DFT results

rev-vdW-DF2 predicts that PbZnNCl (space group P3m1) (-1.5% biaxial strain in the (0001) plane) has an electron effective mass m* of 0.31 m0. PBE gives Pb2HfZrO6 (space group I4/m) an electron effective mass m* of 0.31 m0. r2SCAN predicts that Zn<sub>3</sub>Mg<sub>4</sub>O<sub>7</sub> (space group R-3m, No. 166) (ε<sub>biax</sub> = +2.4% in the (0001) plane) has an electron effective mass m* of 0.37 m0. r2SCAN gives HgCdS<sub>2</sub> (space group Cm, No. 8) ([100] axis strained uniaxially by +1%) an electron effective mass m* of 0.08 m0. LDA predicts that tausonite (STO) ((001) plane strained biaxially by +1.5%, remaining dimensions unchanged) has an electron effective mass m* of 0.53 m0. Measurements on SrTiO3 (Pm-3m) find an electron mass of 1.5 mₑ (a cyclotron mass, at a low temperature, by quantum oscillations, on electron-doped single crystals). r2SCAN+rVV10 predicts that Ca2BiNbO6 (space group Amm2) has an electron effective mass m* of 0.79 m0. PBEsol gives Ti<sub>2</sub>ZrBa<sub>3</sub>O<sub>9</sub> (space group Pmm2, No. 25) (10 GPa) an electron effective mass m* of 0.95 m0. PBE gives GeHfO<sub>4</sub> (space group P-42<sub>1</sub>m, No. 113) an electron effective mass m* of 0.40 m0. GLLB-SC gives ZrGeSiO<sub>6</sub> (space group P2, No. 3) (5 GPa) an electron effective mass m* of 0.76 m0. LDA gives CsBa2PCl2 (space group P-6m2) an electron effective mass m* of 0.42 m0. revPBE predicts that alpha-quartz silicon dioxide has an electron effective mass m* of 0.51 m0. Measurements on SiO2 (amorphous) find an electron mass of 0.5 m_e (film, tunnelling effective mass, thermally grown thin oxide, Fowler-Nordheim tunnelling). LDA predicts that Si<sub>3</sub>Se<sub>2</sub>O<sub>4</sub> (space group C2, No. 5) has an electron effective mass m* of 0.43 m0.